Computed values

Formula & Symmetry & Functional & Cell volume per atom [Å^3/atom] & experiment \\
\hline
NbGaB & #63 & r²SCAN & 12.7 & - \\
MgAl$_2$S$_4$ & #160 & r²SCAN & 18.8 & MgAl2S4 (Pnma): volume 19.10 Å³/atom (diffraction) \\
RaAl4 & I4/mmm & r²SCAN & 24.7 & - \\
BaCu4Al & Cmmm & r²SCAN & 17.6 & - \\
Sc$_2$Co & #140 & r²SCAN & 18.7 & volume 19.04 Å³/atom (diffraction) \\
Cs$_2$HfF$_6$ & #164 & r²SCAN & 19.5 & volume 19.65 Å³/atom (diffraction) \\
V$_6$C$_2$N & #162 & r²SCAN & 10.6 & - \\
KBrF$_6$ & #166 & r²SCAN & 15.1 & - \\
PtAl$_{12}$ & #65 & r²SCAN & 16.4 & - \\
MgTiW3N6 & P1 & r²SCAN & 10.3 & - \\
LaRhPb & #189 & r²SCAN & 24.0 & - \\
MgSiO$_3$ & #2 & r²SCAN & 10.9 & MgSiO3 (Pbca): volume 10.42 Å³/atom (diffraction) \\
RbLiIn$_2$O$_4$ & #166 & r²SCAN & 13.2 & - \\
Ni$_2$GaSb$_2$ & #164 & r²SCAN & 20.4 & - \\
Na$_2$PbHg$_3$Cl$_{12}$ & #10 & HSE06+D3 & 27.0 & - \\
rutile TaO$_2$ & #136 & r²SCAN & 11.7 & TaO2 (I41/a): volume 11.31 Å³/atom (diffraction) \\